First-principles data

- CrTaSe<sub>4</sub> (Pmn2<sub>1</sub>, No. 31): rev-vdW-DF2 atomic volume 21.8 Å³ per atom
- AgNO<sub>2</sub> (Imm2, No. 44): PET-OMAD-S+D3(BJ) (machine-learned potential) atomic volume 12.5 Å³ per atom; vs experiment: volume = 14.10 Å³/atom (diffraction)
- Bi2O2S (I4/mmm), (100) surface, 5.7 Å film: DFT (LDA) work function φ 4.52 eV
- ordered In<sub>0.5</sub>Ga<sub>0.5</sub>N (P3m1, No. 156), neutral native N interstitial (N<sub>i</sub>), 36 atoms/cell: DFT-PBE total magnetization of the cell 1.074 μB, maximum site-projected spin moment 0.272 μB
- thortveitite-type Cd<sub>2</sub>V<sub>2</sub>O<sub>7</sub>: DFT-PBEsol static dielectric constant 13.7
- GeSi5N8 (Pm): DFT-HSE06 theoretical width of the largest electronic gap close to E<sub>F</sub> 5.671 eV, theoretical energy gap between occupied and unoccupied states 5.671 eV
- ordered Ta<sub>0.25</sub>Nb<sub>0.75</sub>Sb (Cm, No. 8), substitutional Ti on the Nb site (Ti<sub>Nb</sub>) (site 2 of 4), substituted fraction x = 1/12: DFT-PBE substitution energy E<sub>sub</sub> -0.49 eV
- δ-HfN, neutral N vacancy defect (Vac<sub>N</sub>), 32-atom supercell, Hf-rich conditions: DFT-PBE (remark: doubtful: it includes the strain energy of another functional's geometry) E<sub>f</sub> -0.39 eV
- PtAu (P-6m2, No. 187): DFT-PBEsol formation energy 0.05 eV/atom
- WMoSi4 (C2/m): PET-OMAD-S (machine-learned potential) atomic volume 13.3 Å³ per atom
- TiGeO<sub>4</sub> (Cmmm, No. 65), (0 1 0) surface, 9.6 Å thick layer: DFT-PBE ionisation energy 7.62 eV
- AlNbN<sub>2</sub> (R-3m, No. 166), (11-20) surface, 8.6 Å thick layer: DFT (LDA) density of states within about 0.2 eV of the Fermi energy 0.212 states/eV per atom
- NaBiS2 (Fdd2), (100) surface, 10.2 Å film: DFT (LDA) (remark: doubtful) E<sub>surf</sub> 0.71 J/m^2
- PtNiGeSi (P2<sub>1</sub>/m, No. 11): PET-OMat-S (machine-learned potential) bulk elastic modulus 146 GPa
- 6H-SiC (P6<sub>3</sub>mc, No. 186), neutral C vacancy defect (Vac<sub>C</sub>) (site 3 of 3), 48-atom supercell, C-rich conditions: DFT (LDA) (remark: doubtful: it includes the strain energy of another functional's geometry) E<sub>f</sub> 4.02 eV
- ordered Ga<sub>0.5</sub>Al<sub>0.5</sub>Te (P3m1, No. 156), 2D sheet, 3 layers thick: PET-MAD-S 1.6+D3(BJ) (machine-learned potential) cleavage energy E<sub>cl</sub> 0.26 J/m^2